MVS run on gallium monosulfide (R3m), +3% (0001) biaxial strain, out-of-plane dimension fixed finished: calculated smallest direct gap = 2.282 eV [measured: unstrained GaS (hexagonal, P63/mmc): smallest direct gap 3.05 eV]
r2SCAN+rVV10 run on ordered Sn0.4Ge0.6 (Imm2) finished: energy of formation = 0.06 eV per atom
DFT-PBEsol run on Y3GaO6 (Cmc21), at 12 GPa (remark: without LO-TO splitting) finished: top optical phonon = 699 cm⁻¹
LDA (VWN) run on MgLa2TiO6 (R-3) finished: calculated band gap = 3.24 eV
DFT (LDA) run on KTlSeS (Ima2), uniaxial strain ∥ [010]: +0.75% finished: calculated smallest direct gap = 1.156 eV
DFT-PBEsol run on Sc2AlN3 (C2/m), shear strain of +0.75% between the [010] and [100] directions finished: energy relative to the unstrained cell = 0.259 meV/atom, shear stress = 1.078 GPa
DFT (r2SCAN) run on CsRb2At3 (P-3m1) finished: hole mass (harmonic mean over directions) = 1.064 m_e
DFT (LDA) run on niobium diarsenide (C2/m) finished: calculated band gap = 0.00 eV [measured: band gap 0 eV (a metal, no gap)]
DFT (LDA) run on GaAl2N3 (I-4m2), at 6 GPa finished: calculated band gap = 3.24 eV [measured: GaAl2N3 (alloy, P63mc): band gap 4.87 eV (film, optical transmittance and reflectance)]
rVV10 run on Pb3Bi2Se6 (R-3m) finished: calculated band gap = 0.35 eV
PET-MAD-S 1.6 (machine-learned potential) run on Cd4HgSeTe4 (I-4), -2.4% uniaxial strain along [110] finished: energy relative to the unstrained cell = 1.654 meV/atom, uniaxial stress, positive in tension = -0.665 GPa
DFT-PBEsol run on Pt2Ni2Cu3Ru (Fmmm) finished: longitudinal speed of sound in a polycrystal = 5.117 km/s, transverse speed of sound in a polycrystal = 2.558 km/s, elastic Debye temperature = 369.3 K
GFN1-xTB (tight binding) run on Al3P2As (I-4m2), +0.5% biaxial strain in the (001) plane (remark: without LO-TO splitting) finished: top optical phonon = 402 cm⁻¹
TM run on LiIn2SbTe2 (I-4m2), +1.5% biaxial strain in the (110) plane finished: calculated smallest direct gap = 0.632 eV
DFT (LDA) run on K6F4BrCl (C2/m) finished: calculated band gap = 4.51 eV
DFT (LDA) run on RuPd2NiGe2 (P-4m2), uniaxial strain ∥ [001]: +1% finished: density of states within about 0.2 eV of the Fermi level = 0.782 states/eV per atom